DFT results

- tetragonal Ac2NiCoO6 (space group No. 87): r2SCAN+U net moment 0.50 μB per atom
- rhombohedral PbZnF6 (space group No. 148): r2SCAN+rVV10 bulk modulus 34 GPa
- tetragonal SrCr2As2 (space group No. 139): GGA-PBE energy of formation -0.50 eV per atom
- Cs2K4S3 (space group P6322): r²SCAN density 3.00 g/cm³, energy above competing phases 64 meV/atom, cohesive energy 2.72 eV/atom
- trigonal Ni2PtZnAl2 (space group No. 164), without spin polarization: r²SCAN shear modulus 41 GPa, Young's modulus 115 GPa
- monoclinic La2Cd9Bi8 (space group No. 6): r²SCAN volume 33.0 Å³ per atom
- Co2In2Cr7S16 (space group R3m): HSE largest atomic moment 2.87 μB, magnetisation 0.54 T
- tetragonal Ca3HgTl (space group No. 107): r²SCAN volume 30.6 Å³ per atom
- Li4Eu2InSb (space group R-3m): r²SCAN net moment 0.00 μB per atom
- tetragonal Be4B (space group No. 129): GGA-PBE volume 7.8 Å³ per atom [observed: volume = 8.00 Å³/atom (diffraction)]
- ZrNiGe (space group P63mc): GGA-PBE volume 16.7 Å³ per atom
- trigonal CaZn2Sb2 (space group No. 164): HSE calculated least direct gap 0.44 eV, density 5.33 g/cm³, energy above competing phases -67 meV/atom [observed: band gap = 0.26 eV (polycrystal, thermal gap from the Seebeck maximum)]
- TlSnSbSe3 (space group P63): r2SCAN+rVV10 volume 30.7 Å³ per atom
- orthorhombic YSc2S4 (space group No. 63): r2SCAN+rVV10 energy of formation -2.30 eV per atom
- tetragonal SrAgSeF (space group No. 129): HSE bulk modulus in HSE06 55 GPa, shear modulus in HSE06 28 GPa, Young's modulus in HSE06 71 GPa
- hexagonal CsMo3S3 (space group No. 176): r2SCAN+rVV10 energy of formation -0.97 eV per atom